- Na3GaF6 (space group Fm-3m): DFT-PBEsol enthalpy of formation -2.68 eV/atom
- trigonal ordered Cd0.5Zn0.5S0.5Se0.5 (space group P3m1, trigonal), +2% biaxial strain parallel to (0001): DFT-PBE (remark: doubtful) low-frequency dielectric constant 10.9
- Hg4Zn2Se3Te3 (space group Pm): DFT-PBEsol volume per atom 29.4 Å³ per atom
- trigonal MgBaNa2P2O8 (space group P-3, trigonal), -2.25% biaxial strain parallel to (0001): DFT-PBE strain energy 8.396 meV per atom, average in-plane stress (tensile positive) -4.685 GPa
- orthorhombic TaScO4 (space group Cmc21, orthorhombic), at a pressure of 15 GPa: SevenNet-l3i5 (machine-learned potential) volume per atom 11.6 Å³ per atom
- rhombohedral Ga2InSb3 (space group R3, rhombohedral): DFT-PBEsol enthalpy of formation -0.08 eV/atom
- monoclinic Pt3CoGeSi3 (space group Pm, monoclinic), at a pressure of 4 GPa: DFT-PBE longest Pt–neighbour distance in the first coordination sphere 2.943 Å, volumetric strain -2.139 %
- ScPbSbBr2 (space group P-6m2): r²SCAN+rVV10 (remark: doubtful) directionally averaged hole effective mass (harmonic mean) 2.013 m_e
- zinc-blende ZnS, (001) biaxial strain, ε∥ = +3%, ε⊥ = 0: HSE06@PBE calculated E_gap 2.81 eV; vs measured: unstrained ZnS (β, F-43m): band gap 3.54 eV (300 K)
- monoclinic Al3GaIn2N6 (space group Cm, monoclinic): DFT (LDA) volume per atom 11.9 Å³ per atom
- CdMg3O4 (space group P3m1): HSE03 calculated smallest direct gap 2.389 eV
- SnWSe4, atomically thin sheet: DFT-PBE workfunction 5.06 eV
- CuGaTi2O6 (space group R3): SevenNet-0 (machine-learned potential) enthalpy of formation -2.29 eV/atom
- InGaN2 (space group P-4m2), -3% biaxial strain in the (001) plane: DFT-PBE calculated smallest direct gap 0.244 eV; vs measured: In0.5Ga0.5N (alloy, wurtzite, P63mc): band gap 1.75 eV (film, 295 K, optical absorption)
- rutile GeO2: PET-OMAD-S+D3(BJ) (machine-learned potential) shear modulus (VRH average) 122.1 GPa, Hill-averaged Young's modulus 312.2 GPa, elastic stiffness coefficient c11 278.1 GPa, elastic stiffness coefficient c12 206.4 GPa, elastic stiffness coefficient c13 165.8 GPa, elastic stiffness coefficient c33 541.2 GPa; vs measured: shear modulus 150.8 GPa (rutile structure, 298 K, isotropic average), Young's modulus 378 GPa (tetragonal), C11 337.2 GPa (single crystal, ultrasonics), C12 188.2 GPa (single crystal, ultrasonics), C13 187.4 GPa (single crystal, ultrasonics), C33 599.4 GPa (single crystal, ultrasonics)
- cubic YSi3 (space group Pm-3m, cubic), at a pressure of 10 GPa: DFT-PBEsol ⟨vF⟩ 7.540 10⁵ m/s